First-principles data

NiPdGeSi (Pm), 2 + 2 superlattice / GGA-PBE / average distance from Pd to its 6 nearest neighbors 2.548 Å / average distance from Ni to its 6 nearest neighbors 2.424 Å
MoS2Se2W (P3m1), SL with (m, n) = (2, 2) / PBE+D3(BJ) / calculated band gap 0.63 eV; vs measured: MoS2Se2W (alloy, P63/mmc): optical gap = 1.74 eV (nanostructure, UV-Vis absorbance)
Co6FeMn (Pmm2), SL with (m, n) = (1, 1) / PET-OMat-S (machine-learned potential) / ΔHf 0.04 eV/atom
GeSbScSe4, 2D form, bilayer, parallel stacking, Se over Sc / PBE+D3(BJ) (remark: doubtful) / ionization energy 4.88 eV
Ni2SeTe (P-6m2) / PET-OMat-S (machine-learned potential) / ΔHf -0.19 eV/atom
Ge2SSe (Cm) / GGA-PBEsol / calculated density 5.198 g/cm^3 / avg. NN distance rNN 2.586 Å / lattice parameter along the a axis 6.799 Å / unit-cell parameter b 3.839 Å / unit-cell parameter c 6.636 Å / conventional unit-cell parameter β 109.1 degrees
AsMn2P (P21/c), SL with (m, n) = (2, 2) / GGA-PBEsol / average distance from P to its 8 nearest neighbors 2.389 Å / average distance from As to its 8 nearest neighbors 2.521 Å
Au3BrPRb (P3m1) / GGA-PBEsol / C44 9.27 GPa / frequency of the highest optical mode at Γ in the computed cell 378.7 cm⁻¹
TiZr (P-6m2), SL with (m, n) = (1, 1) / GGA-PBE / volume 20.5 Å^3/atom
GeSi3Ta2TiZr (Pm), SL with (m, n) = (1, 1) / GGA-PBE / average distance from Ti to its 11 nearest neighbors 2.853 Å / average distance from Zr to its 11 nearest neighbors 2.903 Å
HgSe2Zn (R3m) / GGA-PBE / volume 27.1 Å^3/atom
TaSe2 (tantalum diselenide), 2D form / DFT-LDA / WF 5.63 eV
Sb2Se2Te, 2D form, two monolayers in the same orientation, selenium above selenium / PBE+D3 / calculated lowest direct band-gap energy E_dir 0.463 eV
Si, sheet, two layers, parallel, Si over Si / rev-vdW-DF2 / average DOS within approximately ±0.2 eV of the Fermi level 0.295 states/eV per atom / adhesion energy between the two layers 1.040 J/m²
CuAgPdSn (P21), 2 + 2 superlattice / PET-OMat-S (machine-learned potential) / incompressibility 106 GPa
FGeSiY3 (P-4m2), SL with (m, n) = (2, 2) / GGA-PBEsol / average DOS within approximately ±0.4 eV of the Fermi level 0.675 states/eV per atom